Calculated properties

alunite (KAl3S2O14H6) | PBE+D3 | longitudinal sound speed: 6.87 km s⁻¹ | shear sound velocity: 4.30 km s⁻¹ | characteristic Debye temperature Θ: 655 K
Na2O2 (space group P-62m) | vdW-DF3-opt2 | a-axis length: 6.192 angstrom | c-axis lattice parameter: 4.447 angstrom [experimental value: a = 6.22, c = 4.47 Å (hexagonal)]
AuCl3 (gold(III) chloride) (space group P21/c) | HSEsol | calculated smallest valence-to-conduction band separation at the same k-point: 2.75 eV
Cu2Cs3I5 (space group Pnma) | r2SCAN+D3 | formation enthalpy: -1.15 eV atom⁻¹
A15 IrTi3 | MS2 | V/N: 15.5 Å^3/atom [experimental value: volume = 15.64 Å³/atom (diffraction)]
CdI2-type cobalt(II) bromide | r2SCAN+rVV10, with HSE06's ε∞ | static dielectric constant: 6.2
CdCl2 (cadmium chloride) (space group R-3m), at the r2SCAN+rVV10 geometry | HISS | calculated smallest valence-to-conduction band separation at the same k-point: 5.86 eV [experimental value: band gap = 6.4 eV (single crystal, near-normal-incidence reflectance)]
SmCsGeSe4 (space group P212121) | optB86b-vdW | formation enthalpy: -1.19 eV atom⁻¹
ZnAl2O4 spinel (space group Fd-3m), on the r2SCAN structure | r2SCAN with independent particles and HSE06's gap, where absorption reaches 1 per μm | calculated optical bandgap: 6.00 eV
perovskite gadolinium scandate | revPBE+D3 | formation enthalpy: -3.53 eV atom⁻¹
ThCr2Si2-type BaPd2As2 (space group I4/mmm) | r2SCAN+D4 | formation enthalpy: -0.83 eV atom⁻¹
InBa2SbSe5 (space group Cmc21), at the r2SCAN+rVV10 geometry | r2SCANh | calculated Eg: 1.59 eV [experimental value: optical gap = 1.92 eV (at an unstated temperature)]
Ni3TeO6 (space group R3) | HSEsol | formation enthalpy: -1.35 eV atom⁻¹ [experimental value: formation enthalpy = -1265 kJ/mol, or -1.311 eV/atom (powder, 298 K, transpiration vapour pressure)]
NaSb (space group P21/c) | BLYP | calculated smallest valence-to-conduction band separation at the same k-point: 0.55 eV [experimental value: band gap = 0.82 eV]
KZn4B3O9 (space group P2/c) | rVV10 | a-axis length: 6.952 angstrom | lattice constant b: 5.049 angstrom | c-axis lattice parameter: 12.511 angstrom | β: 92.48 deg
KSbSe2 (space group P-1) | rVV10 | V/N: 31.3 Å^3/atom [experimental value: volume = 30.48 Å³/atom (diffraction)]